Crystal  Symmetry  Case  Method  Result  experiment
hexagonal Cu₇Pd₆  P6₃/mmc  -  r2SCAN  bulk modulus 172 GPa  -
orthorhombic RhLaSe₃  Pnma  temperature: 600, bands: hse06  Boltzmann transport at a constant relaxation time (r2SCAN's bands fitted to HSE06's, with spin-orbit coupling)  intrinsic (undoped) thermoelectric power at 600 K 10 μV K⁻¹  -
LaAu3In4  P4/mmm  -  r2SCAN+rVV10, from the optical spectrum  conduction-electron plasma energy 5.51 eV  -
cubic BiAuLi  F-43m  -  Ziman's formula (on r2SCAN's electron-phonon coupling, with PBEsol's spin-orbit correction)  temperature coefficient of the phonon-limited resistivity at 300 K (r2SCAN, with any spin-orbit correction) 0.348 % per K  -
orthorhombic Au₂SrGeSe₄  I222  -  r2SCAN  conduction-band density of states effective mass 0.52 mₑ; DOS effective mass md* for holes 0.80 mₑ; minimum interband spacing to the next-higher band over near-edge electron states 1.48 eV; lightest principal electron mass 0.43 mₑ; electron effective mass in the heaviest direction 0.58 mₑ; splitting between the spin-up and spin-down conduction band minima 0.00 eV  -
orthorhombic Zr₂YN₂  Immm  -  phonons alone in r2SCAN, at 300 K  electron mean free path λ at 300 K (r2SCAN, with any SOC correction) 4.7 nm; r2SCAN electron-phonon resistivity at 300 K, SOC-corrected where applicable 36.98 μΩ-cm  -
Pb7SnTe8  Fm-3m  (100) surface  r2SCAN+rVV10  specific surface energy 0.35 J/m2  -
tetragonal Ga₂BiSe₄  P4/nnc  -  HSE06+D3  volume per atom 25.4 Å3/atom  -
hexagonal TiZrAs₂ (20-23) surface  P6₃mc  -  r2SCAN  specific surface energy 1.38 J/m2  -
CaMg2Bi2  P-3m1  -  r2SCAN  volume per atom 30.1 Å3/atom  volume 29.76 Å³/atom (diffraction)
Sr3Ga4O9  Cmm2  -  r2SCAN0  low-frequency dielectric constant 8.7  -
orthorhombic Al₂La₃ (011) surface  Imm2  -  r2SCAN  specific surface energy 0.87 J/m2  -
tetragonal Zn₂OS  I-42d  -  r2SCAN  r2SCAN Boltzmann-transport lattice thermal conductivity κl along the best-conducting direction at 300 K 22.01 W/mK  -
orthorhombic InMg₂N  Cmcm  -  r2SCAN  ρ 4.39 g cm⁻³; formation energy with respect to competing phases 61 meV atom⁻¹; energy of cohesion 3.21 eV atom⁻¹; electronic density of states at the Fermi level N(EF) 0.11 per eV per atom  -
alpha-As₂Te₃  C2/m  -  r2SCAN  electronic contribution to the dielectric constant from r2SCAN 29.61  -
farringtonite Mg₃P₂O₈  P2₁/c  -  HSE06  formation energy -2.75 eV atom⁻¹  formation enthalpy -3745.1 kJ/mol (powder, 298.15 K, weighted average of calorimetric and third-law values, calorimetry and equilibrium data)